DFT results

Calculations on orthorhombic ZrTa3Al2 (Fmm2, No. 42) with DFT-HSE06 yield a computed energy gap of 0.00 eV.
Calculations on cubic Ti3InN (Pm-3m, No. 221) (+2% biaxial strain in the (001) plane) with DFT-r2SCAN yield a computed energy gap of 0.00 eV.
Calculations on orthorhombic ZrNbO4F (P2221, No. 17) with DFT-HSE06 yield a computed energy gap of 4.80 eV.
With DFT-HSE06, we obtain for tetragonal LaSnC (P4/nmm, No. 129) a computed energy gap of 0.00 eV.
With DD-RSH-CAM, we obtain for rocksalt quicklime (Fm-3m, No. 225) (-3% uniaxial strain along [110]) a computed energy gap of 6.88 eV. Measurements on unstrained CaO (Fm-3m) find a band gap of 7.0 eV.
Calculations on monoclinic Zr2TiS3H3Br3 (Cm, No. 8) with HSE06+D3(BJ) yield a computed energy gap of 2.22 eV.
With mTASK, we obtain for SrCuO2 (Cmcm) (at 5 GPa) a computed energy gap of 0.00 eV. As measured, SrCuO2 (Cmcm) at ambient pressure has a band gap of 1.42 eV (single crystal, 300 K, polarized absorption).
With DFT-PBEsol, we obtain for A15 Mo3Al a computed energy gap of 0.00 eV. Measurements on it find a band gap of 0 eV (a metal, no gap).
Calculations on cubic antiperovskite Sr3NSb (-3% biaxial strain in the (001) plane, other dimensions held) with GAM yield a computed energy gap of 0.00 eV. When unstrained Sr3NSb (Pm-3m) is measured, the band gap is 1.15 eV (powder, diffuse reflectance).
Calculations on tetragonal BaPdGe3 (I4mm, No. 107) (-1% uniaxial strain along [110]) with MS0 yield a computed energy gap of 0.00 eV.
With DFT-HSE06, we obtain for Sr2LaTaSe6 (R-3) (on the lattice of Ba2LaTaSe6) a computed energy gap of 1.42 eV.
With DD-r2SCANH, we obtain for RbAlC2O6 (R-3) a computed energy gap of 9.51 eV.